Simulation summary

PdNi3 (space group Cmmm), -1% uniaxial strain along [001] by PW91 → magnetic moment 0.59 μB/atom [lab value: unstrained Ni0.75Pd0.25 (alloy, Fm-3m): saturation moment per atom 0.59 μB]
In4As3Sb (space group Cm), +1% biaxial strain in the (001) plane by DFT (LDA) → energy relative to the unstrained cell 1.588 meV/atom, mean in-plane stress, positive in tension 0.852 GPa
BaSrHf2O6 (space group P4/mmm), +4.5% shear strain between [001] and [110] by HSE06@PBE → calculated smallest direct gap 5.423 eV
ZrSi3O8 (space group C2/m) by rigid-ion Morse (force field) → volume 9.4 Å³/atom
potassium sulfide (K2S) (space group Pnma), on the lattice of Rb2S by vdW-DF-C09 (remark: doubtful) → hole mass (harmonic mean over directions) 3.201 m_e
Mn6RuPtN2 (space group P4/mmm), -1.5% biaxial strain in the (001) plane by DFT-PBEsol (remark: doubtful) → magnetic moment 0.60 μB/atom
MgSiO3 (space group R3c), +1.2% biaxial strain in the (0001) plane by DFT-PBE → lattice constant a 4.936 Å, lattice constant c 12.49 Å, density 3.796 g/cm³, mean distance to the nearest neighbour 1.832 Å, shortest distance from O to its first shell of neighbours 1.780 Å, longest distance from O to its first shell of neighbours 2.157 Å [lab value: unstrained MgSiO3 (enstatite, Pbca): density 3.19 g/cm³ (initial density before shock)]
Ti8Si5Ge3 (space group P2/m), +2% uniaxial strain along [001] by DFT-PBEsol → density of states within about 0.4 eV of the Fermi level 0.574 states/eV per atom, energy relative to the unstrained cell 2.616 meV/atom, uniaxial stress, positive in tension 3.135 GPa
Al3As2Sb (space group P3m1), -0.75% uniaxial strain along [0001] by PET-MAD-S 1.6 (machine-learned potential) → volume 24.9 Å³/atom
Pt3PdSi4 (space group Pm) by PET-OMat-S (machine-learned potential) → formation energy -0.64 eV/atom
vanadium monohydride (VH) (space group Fm-3m), on the lattice of NiH by DFT-r2SCAN → density of states within about 0.2 eV of the Fermi level 0.659 states/eV per atom, mean Fermi velocity 3.574 10⁵ m/s
ZrIr2 (space group Fd-3m) by SCAN → density of states within about 0.2 eV of the Fermi level 0.907 states/eV per atom
Al2B3N3P2 (space group Cm), at 15 GPa by DFT-r2SCAN (remark: doubtful) → hole mass (harmonic mean over directions) 0.432 m_e
CoNi2Pd (space group Cmmm), on the lattice of CoNi2Cu by DFT (LDA) → calculated band gap 0.00 eV
ferroelectric lithium niobate (space group R3c), -3% uniaxial strain along [11-20] by DFT-PBE → hole mass (harmonic mean over directions) 1.853 m_e
Ga3AlP4 (space group P3m1) by MACE-MPA-0 (machine-learned potential) (remark: without LO-TO splitting) → highest zone-center phonon 421 cm-1